Simulation summary

AlB2-type CrB2; r2SCANh; elastic constant C33 387 GPa; elastic constant C44 142 GPa; elastic constant C66 269 GPa; vs observed: C33 = 343.3 GPa (single crystal, 300 K, rectangular parallelepiped resonance), C44 = 143.1 GPa (single crystal, 300 K, rectangular parallelepiped resonance), C66 = 233.2 GPa (single crystal, 300 K, rectangular parallelepiped resonance)
zincblende InAs (F-43m); LAK; elastic constant C33 78.6 GPa; elastic constant C44 37.4 GPa; elastic constant C66 37.4 GPa; vs observed: C44 = 39.6 GPa (single crystal, 298 K, adiabatic)
cubic ZnTe; revPBE; elastic constant C33 58.5 GPa; elastic constant C44 28.3 GPa; elastic constant C66 28.3 GPa; vs observed: C44 = 30.8 GPa (cubic)
ferroelectric LiNbO3 (R3c); rVV10; elastic constant C33 226 GPa; elastic constant C44 59.0 GPa; elastic constant C66 67.1 GPa; vs observed: C33 = 245 GPa (trigonal, single crystal, 298 K), C44 = 60 GPa (single crystal, constant field), C66 = 75 GPa (single crystal, constant electric field)
B1 KCl; B3LYP; elastic constant C33 36.8 GPa; elastic constant C44 7.0 GPa; elastic constant C66 7.0 GPa; vs observed: C44 = 6.2 GPa (rock-salt, single crystal, 293 K)
CsTi3Bi5 (P6/mmm); vdW-DF-cx; elastic constant C33 26.1 GPa; elastic constant C44 13.3 GPa; elastic constant C66 26.5 GPa
H-phase Ti2CS; r²SCAN; elastic constant C33 378 GPa; elastic constant C44 164 GPa; elastic constant C66 125 GPa
Ti2AlN (P6_3/mmc); PBE+D3; elastic constant C33 312 GPa; elastic constant C44 141 GPa; elastic constant C66 130 GPa